DFT results

Compound & Symmetry & System & Theory & Remark & Result & measured \\
\hline
tetraindium tritelluride & Pnnm, no. 58 & -3% biaxial strain in the (100) plane & PET-OMat-S+D3(BJ) (machine-learned potential) & - & V/N 30.4 Å3/atom & unstrained In4Te3 (Pnnm): volume = 31.62 Å³/atom (diffraction) \\
BiGeTe$_2$Zr$_2$ & P-4m2, no. 115 & - & rev-vdW-DF2 & without LO-TO splitting & highest phonon wavenumber at q = 0 (without LO–TO splitting) 204 cm⁻¹ & - \\